Calculated properties

Ti4HfRuC2N4 (C2) was studied in DFT (r2SCAN), where its cell volume per atom equals 10.1 Å3/atom.
A Mn_W center (site 2 of 2) in niobium tungsten molybdenum carbide (NbW2Mo2C5) (No. 156) (substituted fraction x = 1/8) was studied in PET-OMat-S (machine-learned potential), where its energy of substitution equals 1.21 eV.
A two-dimensional (2D) nanosheet of 2H-tantalum disulphide (number of layers: 2) was studied in PW91, where its WF equals 5.98 eV. Experimentally, TaS2 (P63/mmc) has a work function of 5.6 eV.
Within DFT-PBEsol, intermetallic Ni4MgMnSn2 (No. 123) is found to have a magnetization M of 0.50 Bohr magnetons per atom.
A Ti_Mo× center in intermetallic TiMo (No. 65) (32-atom supercell) was studied in DFT (r2SCAN), where its mean outward displacement of first-shell atoms from the defect site equals 0.009 Å and its maximum host-atom displacement equals 0.108 Å.
the (0 1 0) Cd3SSe2 surface (No. 44) (6.4 Å thick) was studied in DFT (r2SCAN), where its valence band maximum below the vacuum level equals 5.98 eV.
TeSe (No. 5) was studied in rSCAN (remark: doubtful: it includes the strain energy of another functional's geometry), where its ΔH_f equals -0.02 eV/atom.
the (1 0 0) Li3PS2Se2 surface (No. 113) (12.3 Å thick) was studied in DFT (r2SCAN) (remark: doubtful: it includes the strain energy of another functional's geometry), where its γ_surf equals 0.28 J m-2.
iron aluminum fluoride (FeAl2F9) (No. 164) was studied in DFT-PBE, where its largest local spin magnetic moment μ_spin equals 4.204 Bohr magnetons.
Within MS2, a (0 0 1)-oriented surface of titanium vanadium silicide (TiVSi4) (No. 13) (8.7 Å thick) is found to have a WF of 4.74 eV.
Within DFT-PBE, a slab cut parallel to the (110) plane of GeNiSi (around 8 Å in thickness) is found to have a N(E) within ~0.2 eV of E_F of 0.284 states/eV per atom.
A C_B center in molybdenum boride (Mo3B2) (No. 127) (substituted fraction x = 1/12) was studied in DFT-PBE, where its energy of substitution equals 1.90 eV.